{"compound": "beta-HgS", "space_group": "F4̄3m", "method": "LAK", "shear modulus (Hill average) [GPa]": 15.05, "Young's modulus (Hill average) [GPa]": 41.24, "elastic constant C11 [GPa]": 63.18, "elastic constant C12 [GPa]": 47.63, "elastic constant C44 [GPa]": 23.37, "Poisson's ratio (Hill average)": 0.370, "experimental value": "C11 = 81.3 GPa (β, 300 K), C12 = 62.2 GPa (cubic), C44 = 26.4 GPa (β, 300 K)"}
{"compound": "sigma-Ni2P2O7", "space_group": "P21/c", "system": "+1% biaxial strain in the (001) plane", "method": "HSEsol", "remark": "not the ground state", "calculated band gap [eV]": 4.85}
{"compound": "ideal β-cristobalite GeO2", "space_group": "Fd-3m", "method": "rigid-ion Morse (force field)", "volume [Å³ per atom]": 20.8, "experimental value": "GeO2 (P42/mnm): volume = 9.20 Å³/atom (diffraction)"}
{"compound": "ZnGa₂O₄ spinel", "method": "HSE06@PBE", "calculated band gap [eV]": 4.30}
{"compound": "HfNi₂Si₂", "space_group": "I4/mmm", "system": "-1.6% equibiaxial strain in (001)", "method": "PBE", "calculated band gap [eV]": 0.00}
{"compound": "Gd₂Fe₅B₂C₂", "space_group": "C2/m", "method": "PBE+U", "magnetic moment [μB per atom]": 0.58}
{"compound": "YBiIn₂O₆", "space_group": "P3̄m1", "system": "+4.5% equibiaxial strain in (0001)", "method": "PBEsol", "calculated band gap [eV]": 1.68}
{"compound": "CdZnS₂", "space_group": "P3m1", "system": "+2% equibiaxial strain in (101̄0)", "method": "Stillinger-Weber (force field)", "energy relative to the unstrained cell [meV/atom]": 7.567, "mean in-plane stress, positive in tension [GPa]": 2.613}